DFT results

Formula  Symmetry  Theory  Remark  Bulk modulus B0 [GPa]  experiment
Ge3Te4  R-3m  rVV10  -  33  -
La7GaO12 (lanthanum gallium oxide)  P1, triclinic  DFT-PBEsol  -  104  -
CuHf4N2S  P-6m2, hexagonal  PET-OMat-S (machine-learned potential)  -  157  -
KGa2F7  Cmmm  PET-MAD-S 1.6 (machine-learned potential)  doubtful: the cell is unstable against strain in DFT  99  -
MgNa2Se4Si  I-42m, tetragonal  PBEsol+D4  -  33  -
Zr2TiTe2 (zirconium titanium telluride)  Cmcm, orthorhombic  rVV10  -  48  -
Ta2RhAl3  P63/mmc  DFT-PBEsol  -  188  -
Ag-Hf-Pd compound AgHfPd  P4/nmm, tetragonal  DFT-PBEsol  -  140  -
YZn3N3 (yttrium zinc nitride)  P63/mmc, hexagonal  DFT-PBEsol  -  157  -
Cd2InGa3O8  R-3m  DFT-PBEsol  -  161  -
NbS3TeW  P3m1, trigonal  rVV10  -  54  -
Au-Ag-Zn compound AuAg2Zn  P4/mmm, tetragonal  DFT-PBEsol  -  130  -
GeSiZr4  Imma, orthorhombic  DFT-PBEsol  -  126  -
NaRhSe2 (sodium rhodium selenide)  R-3m, rhombohedral  DFT-PBEsol  -  58  -
Fe-Co-Ni compound FeCoNi  I4mm, tetragonal  DFT-PBEsol  -  212  FeCoNi (alloy, Fm-3m): bulk modulus 177 GPa (from single-crystal sound velocities)
Nb-Ir-Pt compound Nb6IrPt  Pm-3, cubic  DFT-PBEsol  -  234  -
CuPt2Si  C2/m  DFT-PBEsol  -  218  -
Sr2Pt2Si3Ge3  C2  SevenNet-l3i5 (machine-learned potential)  -  86  -
Cu4MnSe4 (copper manganese selenide)  I-42m, tetragonal  DFT-PBEsol  -  75  -
Co-Pd-Ni compound CoPdNi2  P4/mmm, tetragonal  PET-OMat-S (machine-learned potential)  -  170  -
SrPtSi3 (strontium platinum silicide)  I4mm, tetragonal  DFT-HSE06  -  108  -
Ba-Ir-Cu compound Ba2IrCu  R3m, rhombohedral  DFT-PBEsol  -  24  -
Mg-Pt-Au compound Mg3Pt2Au  P4/mmm, tetragonal  DFT-HSE06  -  113  -
La2Zr2O7  C2/m  DFT-PBEsol  -  99  La2Zr2O7 (pyrochlore, Fd-3m): bulk modulus 171 GPa (298 K, value for fully dense material, ultrasonic pulse-echo)
Sc2SeTe  R-3m, rhombohedral  PET-OMat-S (machine-learned potential)  -  70  -
rock-salt YAs  Fm-3m  DFT-r2SCAN  -  82  -
In-Pd-Zn compound In2Pd3Zn  P4/mmm, tetragonal  DFT-PBEsol  -  147  -
AsIn2PSe8  P1, triclinic  r2SCAN+D3(BJ)  -  18  -
Ba2Ga4S3SeTe4  Pm, monoclinic  DFT-PBEsol  -  28  -
Ge2HfO8Zr  I-4m2, tetragonal  DFT-PBEsol  -  209  -
MgHgO2 (magnesium mercury oxide)  Pmmn, orthorhombic  MACE-MPA-0 (machine-learned potential)  doubtful: the cell is unstable against strain in DFT  88  -
Zr4Ta3TiGe4  I-42m  DFT-HSE06  -  157  -